First-principles data

Crystal; Symmetry; System; expt.; Method; Remark; Mean atomic volume [Å³ per atom]
Cd5Se2Te3; Cm, #8; -; -; Stillinger-Weber (force field); -; 31.3
Hf2N2O; C2/m, #12; -; -; r²SCAN; -; 11.7
CdO2Sn; P4mm, #99; -; -; rev-vdW-DF2; doubtful; 17.4
C3MoTa2; C2/m, #12; -1.5% axial strain in the [001] direction; -; GGA-PBEsol; -; 10.6
Al4CoNi2Pt; I4/mmm, #139; -1% biaxial strain parallel to (001); -; EAM (force field); -; 13.4
B1 CdO; -; -0.8% axial strain in the [110] direction; unstrained CdO (Fm-3m): volume = 12.95 Å³/atom (diffraction); GGA-PBE; -; 13.6
NW; P6_3mc, #186; -3.6% biaxial strain parallel to (0001); unstrained NW (P-6m2): volume = 10.23 Å³/atom (diffraction); PET-MAD-S 1.6 (machine-learned potential); -; 11.3
MoN4WZr2; Cm, #8; -0.5% biaxial strain parallel to (001); -; GGA-PBEsol; -; 10.8